Computed values

With GGA-PBEsol, we obtain for the Ag-Zn compound Ag5Zn (P-6m2, no. 187) (remark: without LO-TO splitting) a highest phonon wavenumber at q = 0 (without LO–TO splitting) of 195 cm^-1. Calculations on ordered Mg0.25Cd0.75Se (R3m, no. 160) with r2SCAN meta-GGA yield a lowest ω_opt(Γ) (< 0 if imaginary) of 28.51 cm^-1, an average ε_∞ of 5.830 and a polarization-averaged long-wavelength refractive index of 2.415. Calculations on Mn2CoGe (F-43m) with GGA-PBEsol (remark: doubtful) yield a lowest ω_opt(Γ) (< 0 if imaginary) of 219.2 cm^-1. Calculations on the W-Mo-Ir-Al compound WMoIrAl (F-43m, no. 216) with r2SCAN meta-GGA yield an enthalpy of formation of -0.32 eV atom⁻¹. Calculations on VMoSe2Te2 (P-6m2, no. 187) with HSE06 hybrid DFT yield a highest spin moment of any atom of 1.489 Bohr magnetons. With GGA-PBEsol, we obtain for CsLiSnBr4Cl2 (C2) (-3% biaxial strain in the (001) plane) a lowest ω_opt(Γ) (< 0 if imaginary) of 29.90 cm^-1. With WC, we obtain for T′-La2CuO4 (under biaxial strain of +3% in the (110) plane) a DOS near E_F (about ±0.2 eV) of 0.127 states/eV per atom. Calculations on TiHfIr2 (P4/mmm) with GGA-PBEsol yield a bulk modulus B_0 of 237 GPa. Calculations on BeAg2GeTe3Se (P1, no. 1) (under biaxial strain of -1.5% in the (001) plane) with HSE06 hybrid DFT yield a lowest ω_opt(Γ) (< 0 if imaginary) of 31.97 cm^-1. With PET-OMat-S (machine-learned potential), we obtain for Sc2ZrTe4 (scandium zirconium telluride) (Cmmm, no. 65) a bulk modulus B_0 of 49 GPa. Calculations on Nb2PdSi2 (Immm) (-0.75% uniaxial strain along [100]) with r2SCAN meta-GGA yield an average volume per atom of 15.2 Å^3/atom. With r²SCAN+D3(BJ)-ATM, we obtain for Rb2HOCl (P2_1/m, no. 11) an effective mass of electrons of 0.43 mₑ. Calculations on ordered Cu2SiS2Te0.5Se0.5 (Cm, no. 8) with r2SCAN meta-GGA yield an effective mass of electrons of 0.31 mₑ. Calculations on the Sr-Pt-Al compound Sr2PtAl (R3m, no. 160) (ε = +2% along [11-20], all other strain components zero) with MACE-MPA-0 (machine-learned potential) (remark: without LO-TO splitting) yield a highest phonon wavenumber at q = 0 (without LO–TO splitting) of 262 cm^-1. With MACE-MPA-0 (machine-learned potential), we obtain for Ti6BSb2 (P-62m) (remark: without LO-TO splitting) a highest phonon wavenumber at q = 0 (without LO–TO splitting) of 396 cm^-1. Calculations on W2MnSe4Te2 (P3m1, no. 156) with optB88-vdW (remark: not the ground state) yield a DOS near E_F (about ±0.2 eV) of 0.305 states/eV per atom, a spin polarization around the Fermi energy of -14.13 % and a highest spin moment of any atom of 1.773 Bohr magnetons. Calculations on the W-Cu compound WCu2 (I4/mmm, no. 139) (at the lattice parameters of TaCu2) with r2SCAN meta-GGA yield a lowest ω_opt(Γ) (< 0 if imaginary) of 133.4 cm^-1. Calculations on NbW2Mo (F-43m) with r2SCAN meta-GGA yield a ⟨v_F⟩ of 7.765 10⁵ m/s, a direction-averaged ω_p of 7.325 eV and a direction-averaged resistivity scaling figure of merit (ρ_0λ) of 8.223 10⁻¹⁶ Ω m². Calculations on Rb2HfCl4Br2 (I4/mmm, no. 139) with GAM (remark: doubtful) yield an effective mass of electrons of 1.86 mₑ. With r2SCAN meta-GGA, we obtain for the Co-Mn-Fe compound Co4MnFe3 (Im-3m, no. 229) an average volume per atom of 11.5 Å^3/atom. Calculations on AlN (aluminum nitride) (F-43m, no. 216) (under uniaxial strain of -3% in the [110] direction) with GGA-PBEsol yield an average volume per atom of 10.3 Å^3/atom. In experiments on unstrained AlN (P63mc), the volume is 10.43 Å³/atom (diffraction). Calculations on Sr3MoO6 (strontium molybdenum oxide) (C2/m, no. 12) with MACE-MPA-0 (machine-learned potential) yield an average volume per atom of 15.3 Å^3/atom. Calculations on WSSe (P-3m1) (-1.6% biaxial strain in the (0001) plane) with r²SCAN+D3(BJ) yield a (0001) out-of-plane strain of 0.645 %. With M06-SX, we obtain for ordered In0.5Al0.5Cl3 (C2, no. 5) (under biaxial strain of +0.5% in the (001) plane) a calculated E_gap of 5.67 eV.